LaTaO4 in Cmc21; MACE-MPA-0 (machine-learned potential); average volume per atom 14.1 Å^3/atom; vs lab value: volume = 13.72 Å³/atom (diffraction)
SnSi3O8 in C2, #5; GGA-PBEsol; average volume per atom 15.6 Å^3/atom
ZnMgF4 in I4_1md, #109; SevenNet-l3i5+D3(BJ) (machine-learned potential); average volume per atom 11.5 Å^3/atom
Ga2AlAsSb2 in I-4m2; GGA-PBEsol; average volume per atom 21.4 Å^3/atom
MnP-type NiGe; r²SCAN; average volume per atom 13.3 Å^3/atom; vs lab value: volume = 13.40 Å³/atom (diffraction)
Zn2SSe in P6_3mc, #186; Stillinger-Weber (force field); average volume per atom 21.4 Å^3/atom
Bi3Zn2Ba4Sb in Cm, #8; GGA-PBE; average volume per atom 38.3 Å^3/atom
Zn2CdMgO4 in I4/mmm, #139; PBE+D3; average volume per atom 10.8 Å^3/atom
face-centered cubic Pt; r²SCAN; average volume per atom 15.3 Å^3/atom; vs lab value: volume = 15.08 Å³/atom (diffraction)
Al4PSb3 in Pmm2, #25; r²SCAN; average volume per atom 27.0 Å^3/atom
GaYO3 in R3c, #161; r²SCAN; average volume per atom 11.2 Å^3/atom
Ag2Co2Si3Ge in Pm, #6; GGA-PBEsol; average volume per atom 14.1 Å^3/atom